First-principles data

Ta8Ru (R-3, No. 148) / r2SCAN+rVV10 / V/N 17.3 Å^3/atom
(01-1)-oriented Sr3Al2O6 surface (P1, No. 1) / r²SCAN (remark: perhaps lowered by a distortion) / surface energy 1.17 J/m^2
(0001)-oriented KAg surface (R-3m, No. 166) / RPBE / Ead of H using RPBE 0.194 eV / RPBE Ead(CO) -0.15 eV / H adsorption energy minus CO adsorption energy (RPBE) 0.34 eV
grumiplucite (Bi2HgS4) / r2SCAN+rVV10 / E_f -0.41 eV/atom
BaSn3O4 (P-62c, No. 190) / r²SCAN / ρ 5.93 g cm⁻³ / energy relative to the most stable decomposition products 33 meV/atom / atomization energy per atom 4.75 eV/atom
Bi3S4 (R-3m), (0001) surface / r2SCAN+rVV10 / vacuum work function 4.84 eV
Ba2ThS4 (Cc, No. 9), spin-unpolarized / r²SCAN / V/N 27.4 Å^3/atom
Ti3NbIr2 (Pmmm, No. 47) / r²SCAN / V/N 15.6 Å^3/atom
(0001)-oriented Sn4As3 surface (R-3m, No. 166) / r²SCAN / r²SCAN adsorption energy of H 0.18 eV / r2SCAN-calculated adsorption energy E_ads for OH 0.04 eV / r2SCAN adsorption energy of H relative to that of OH 0.14 eV
TeSeO4 (Ima2, No. 46) / HSE06 / V/N 16.2 Å^3/atom [measured: TeSeO4 (P1): volume = 15.14 Å³/atom (diffraction)]
Hf3Se2 (I4/mmm, No. 139) / r²SCAN / V/N 21.9 Å^3/atom
Pb2SbI (R-3m) / r2SCAN+rVV10 / incompressibility 36 GPa